Calculations on AuCu3-type YSn3 (space group Pm-3m) with r²SCAN yield a lattice constant a of 4.697 Å. As measured, it has a = 4.667 Å (experimental value quoted from Kawashima et al.). Calculations on CaPd2P2 (space group I4/mmm) with r²SCAN yield a lattice constant a of 4.144 Å and a lattice constant c of 9.704 Å. In the lab, CaPd2P2 (I4/mmm) shows a = 4.145 Å (ThCr2Si2 type, X-ray powder diffraction). Calculations on AlNiZr (space group P-62m, #189) with r²SCAN yield a lattice constant a of 6.865 Å and a lattice constant c of 3.494 Å. Experiment gives it a = 6.915 Å (X-ray diffraction). With GGA-PBEsol, we obtain for nitrogen-doped polar orthorhombic ZrO2 (space group Pca2_1), N on 3.12% of anion sites, compensating V_O on 1.56% of O sites ((111) film at -2% biaxial strain, Zr32O61N2 cell) (remark: not checked against measurements) an a of 5.207 Å, a cell parameter b of 5.032 Å and a c of 5.058 Å.